How well do first-principles methods describe ZrCo6Ge6 (P6/mmm)?

Volume
- measured: 13.32 Å³/atom (diffraction)
- calculated, PET-OMat-S (machine-learned potential): 13.26 Å³/atom
- calculated, PET-OMAD-S (machine-learned potential): 12.74 Å³/atom
- calculated, SevenNet-l3i5 (machine-learned potential): 13.34 Å³/atom
- calculated, PET-MAD-S 1.6 (machine-learned potential): 12.89 Å³/atom
- calculated, SevenNet-0 (machine-learned potential): 13.33 Å³/atom
- calculated, WC: 12.89 Å³/atom
- calculated, PBE: 13.29 Å³/atom
- calculated, r²SCAN: 12.9 Å³/atom
- calculated, MACE-MPA-0 (machine-learned potential): 13.38 Å³/atom
- calculated, PBEsol: 12.76 Å³/atom
- calculated, LDA: 12.42 Å³/atom
- calculated, r2SCAN+rVV10: 12.79 Å³/atom

Lattice constant c
- measured: 7.808 Å (single crystal, X-ray diffraction)
- calculated, LDA: 7.61 Å
- calculated, PBEsol: 7.69 Å
- calculated, PBE: 7.773 Å
- calculated, r²SCAN: 7.68 Å

Density
- measured: 8.45 g/cm³
- calculated, r²SCAN: 8.72 g/cm³
- calculated, LDA: 9.056 g/cm³
- calculated, PBE: 8.465 g/cm³
- calculated, PBEsol: 8.777 g/cm³

Lattice constant a
- measured: 5.061 Å (diffraction)
- calculated, PBE: 5.067 Å
- calculated, r²SCAN: 5.023 Å
- calculated, LDA: 4.949 Å
- calculated, PBEsol: 4.991 Å